Calculated properties

Formula  Space group  Case  Functional  Remark  Average volume per atom [Å3/atom]  measured
Pb2SnSe2Te  P3m1  at 1.5 GPa  MACE-MPA-0 (machine-learned potential)  -  30  -
TaNbS5  Imma  -  MACE-MPA-0 (machine-learned potential)  -  25  -
cubic LaAlO3  -  at 6 gigapascals  PET-OMAD-S (machine-learned potential)  -  11  LaAlO3 (Pm-3m) at ambient pressure: volume = 11.08 Å³/atom (diffraction)
KAgBr2  P-3m1  at 1 gigapascals  PET-OMat-S (machine-learned potential)  -  29  -
Bi2Sb2Se3Te3  Pm  -0.5% equibiaxial strain in (001)  PBE+D3(BJ)  -  30  -
Ge9Si7  Pm  -1.2% biaxial strain in the (100) plane  CHGNet 0.3.0 (machine-learned potential)  -  22  -
Co2NiSi6  I4/mmm  +1% equibiaxial strain in (100)  PBE  -  13  -
MgMn4O5  P3m1  -  PBE+U  -  14  -
HfW2CN2  P-3m1  -  PBEsol  -  10  -
VSe  P63/mmc  -  PBEsol  not the ground state  17  volume = 16.59 Å³/atom (diffraction)
marcasite-type RuP2  Pnnm  -  PET-OMAD-S (machine-learned potential)  -  14  volume = 14.42 Å³/atom (diffraction)
MnNiCoPd  P4mm  -  PBEsol  -  12  -